DFT results

Q: What does r2SCAN give for orthorhombic Co3Pd2Ni (space group Imma)?
A: The cell volume per atom is 12 Å3/atom.

Q: What does PBEsol give for rutile VO2 (space group P42/mnm) (uniaxial strain ∥ [110]: +2.4%)?
A: The cell volume per atom is 10 Å3/atom.
Experiment gives unstrained VO2 (P42/mnm) a volume of 9.77 Å³/atom (diffraction).

Task: estimate the r2SCAN result for tetragonal ordered LiBr0.5I0.5 (space group P4/mmm).
Answer: cell volume per atom 24 Å3/atom

Q: What does MACE-MPA-0 (machine-learned potential) give for tetragonal LaNb2Si2C (space group P4/mmm)?
A: The cell volume per atom is 18 Å3/atom.

Task: estimate the MACE-MPA-0 (machine-learned potential) result for trigonal Zr3Pd4In2 (space group P-3m1).
Answer: cell volume per atom 19 Å3/atom

Task: estimate the LDA result for tetragonal Fe2Co5Ni2Si (space group P4/mmm).
Answer: cell volume per atom 10 Å3/atom

Q: What does HSE06 give for rhombohedral ordered AlAs0.375Sb0.625 (space group R3m) (R3m-ordered, unlike-pair fraction 12%)?
A: The cell volume per atom is 27 Å3/atom.

Task: estimate the TM result for tetragonal VIrCoGe (space group P4mm).
Answer: cell volume per atom 13 Å3/atom

Task: estimate the PBEsol result for hexagonal SrO (space group P63/mmc) ((11-20) in-plane biaxial strain of -2%).
Answer: cell volume per atom 16 Å3/atom
In experiments on unstrained SrO (Fm-3m), the volume is 17.18 Å³/atom (diffraction).

Q: What does r²SCAN+rVV10 give for rhombohedral Na4Co3IrTe8 (space group R-3m)?
A: The cell volume per atom is 28 Å3/atom.

Q: What does MACE-MPA-0 (machine-learned potential) give for orthorhombic Al2SiO5 (space group Cmcm)?
A: The cell volume per atom is 9 Å3/atom.
Measurements on Al2SiO5 (P-1) find a volume of 9.19 Å³/atom (diffraction).

Task: estimate the PBEsol result for X2-Y2SiO5 (space group C2/c).
Answer: cell volume per atom 13 Å3/atom
Experiment gives it a volume of 13.83 Å³/atom (diffraction).

Task: estimate the r2SCAN result for tetragonal Mn2Cu9Sb (space group P4/mmm).
Answer: cell volume per atom 13 Å3/atom

Task: estimate the EAM (force field) result for tetragonal Fe3CoPd2Ni6 (space group P4mm) ((110) in-plane biaxial strain of +1.5%).
Answer: cell volume per atom 12 Å3/atom

Task: estimate the rigid-ion Morse (force field) result for monoclinic Mg2SnO4 (space group C2/m) (uniaxial strain ∥ [100]: +0.75%).
Answer: cell volume per atom 12 Å3/atom

Q: What does r2SCAN give for VRh3 (space group Pm-3m) (+0.8% biaxial strain in the (001) plane)?
A: The cell volume per atom is 14 Å3/atom.
Measurements on unstrained VRh3 (Pm-3m) find a volume of 13.55 Å³/atom (diffraction).